Simulation summary

PBE gives pseudobrookite iron(III) titanate a heat of formation of -1.90 eV/atom. Experimentally, it has a formation enthalpy of -1753.5 kJ/mol (pseudobrookite, 298 K).

the learned potential PET-MAD, at its own relaxed structure and not DFT's predicts that La$_6$Ir$_2$Al in Immm has a volume from machine-learning force field relaxation without DFT refinement of 29.39 Å³/atom, an energy of formation from structural optimisation using only a machine-learning force field of -0.554 eV/atom and a distance to the convex hull for the structure optimised solely with a machine-learnt potential of 36 meV/atom.

r2SCAN+U predicts that manganese(II) chromate (MnCrO$_4$) in I4$_1$/a has a volume of 9.4 Å³/atom. Experimentally, MnCrO4 (Cmcm) has a volume of 12.84 Å³/atom (298 K, diffraction).

PBE predicts that BaMgP$_2$S$_6$ in P2$_1$ has a volume of 24.6 Å³/atom.

r2SCAN gives strontium pernitride (SrN$_2$) in I4/mmm a net spin moment of 0.00 μB/atom.

PBE gives CeNiAl$_4$ in Cmcm a net spin moment of 0.00 μB/atom.

HSE06 predicts that Pr$_2$WN$_4$ in Fd-3m (remark: 4f levels left out) has a computed direct gap E$_g$^dir of 1.17 eV.

r2SCAN gives Li$_2$CaSnS$_4$ in I-42m a ρ of 2.89 g/cm³.

rev-vdW-DF2 predicts that Ti$_2$Cl in P-3m1 has a heat of formation of -0.80 eV/atom.

r2SCAN gives VFeCo2As2 in Pmn21 a largest atomic magnetic moment of 3.02 μ_B, a magnetization of 0.00 T, an abs((N_↑ − N_↓)/(N_↑ + N_↓)) at E$_F$ of 0.0 % and an energy gain of the FM state over the most stable alternative spin configuration of -12 meV per magnetic atom.

r2SCAN gives Y$_2$Ni$_6$Zn$_{11}$ in R-3m a computed band gap of 0.00 eV.

r2SCAN+U predicts that Fe$_2$(OH)F$_5$ in C2 has a net spin moment of 0.00 μB/atom.

HSE06 gives LiSrP in P6$_3$/mmc a computed direct gap E$_g$^dir of 2.17 eV.

r2SCAN gives CrNiP$_4$ in P2$_1$2$_1$2 a net spin moment of 0.42 μB/atom.

r2SCAN gives Ca2Hf2Ge2O in I4/mmm a computed band gap of 0.00 eV.

r2SCAN with spin-orbit coupling predicts that Zn$_3$SiSb$_2$Te$_2$ in P-4m2 has a VB-edge spin splitting Δ$_v$ from r2SCAN of 10 meV, a Rashba spin-orbit coupling strength at the top of the valence band in r2SCAN of 0.69 eV Å, a conduction-band-edge spin splitting calculated with r²SCAN of 2 meV, a Rashba coupling strength α$_R$ at the bottom of the conduction band in r2SCAN of 0.32 eV Å and a fraction of the CBM spin texture along a single axis (r2SCAN) of 50 %.